DFT results

Ga-doped rocksalt Al0.75Sc0.25N with 16.7% of the cation sites substituted, zero stress, one Al28Sc12Ga8N48 special quasirandom structure (SQS) by r²SCAN+rVV10 => lattice constant a 4.197 Å
anti-NiAs-type NbN by RPBE => lattice constant a 2.997 Å, lattice constant c 5.596 Å [measured: a = 2.968, c = 5.548 Å (hexagonal)]
DyAlO3 perovskite, Pnma phase, no external stress, a ≤ b ≤ c in pseudocubic notation by GGA-PBEsol => lattice constant a 3.681 Å, lattice constant b 3.706 Å, lattice constant c 3.706 Å, volume per formula unit 50.55 Å³
Al0.67Sc0.33N (wurtzite), B content 4.17% of cation sites, zero stress, one Al30Sc16B2N48 special quasirandom structure (SQS) by DFT-LDA (remark: not checked against measurements) => lattice constant a 3.247 Å, lattice constant c 4.840 Å
wurtzite AlN with oxygen substituted on 6.25% of anion sites and a compensating cation-vacancy concentration of 2.08% of cation sites, (0001)-oriented film, -1% biaxial strain, Al47N45O3 supercell by GGA-PBEsol (remark: not checked against measurements) => lattice constant a 3.083 Å, lattice constant c 5.002 Å
diamond-cubic Ge (Fd-3m) by HSE06 (as a correction to r²SCAN forces) => lattice constant a 5.675 Å [measured: a = 5.66 Å]
Sn-doped polar orthorhombic ZrO2 (Pca2₁) with Sn on 12.5% of cation sites, zero stress, one Zr28Sn4O64 special quasirandom structure (SQS) by GGA-PBEsol (remark: not checked against measurements) => lattice constant a 5.273 Å, lattice constant b 5.046 Å, lattice constant c 5.077 Å
rutile-type TiO2–SiO2 superlattice with (001) interfaces, 3 then 1 cation planes per repeat, zero-stress cell, Amm2 (No. 38), axes as in ideal rutile, a ≤ b by GGA-PBEsol (remark: not checked against measurements) => lattice constant a 4.490 Å, lattice constant b 4.490 Å, lattice constant c 2.893 Å, volume per formula unit 29.16 Å³, largest deviation of a cell angle from 90° 0.3 degrees
bcc Ba by RPBE (remark: the structure isn't fully relaxed) => lattice constant a 5.155 Å [measured: a = 5.023 Å (α, bcc, 298 K)]
wurtzite Al0.75Sc0.25N with Ga on 8.33% of the cation sites, (0001) film at +3% biaxial strain, one quasi-random Al32Sc12Ga4N48 cell by r²SCAN+rVV10 (remark: not checked against measurements) => lattice constant a 3.320 Å, lattice constant c 4.857 Å
zinc-blende-type ZnO alloyed with Be at a cation fraction of 33.3%, zero stress, one Zn32Be16O48 special quasirandom structure (SQS) by GGA-PBEsol (remark: not checked against measurements) => lattice constant a 4.289 Å
NiTa2S5 (Cmcm), a is the shortest and c the longest lattice vector by r²SCAN (remark: without dispersion, so weakly bound layers or chains may lie too far apart) => lattice constant a 3.430 Å, lattice constant b 12.761 Å, lattice constant c 15.166 Å [measured: a = 3.415, b = 12.146, c = 15.097 Å (orthorhombic, earlier experimental structure determination, on the paper's own axes)]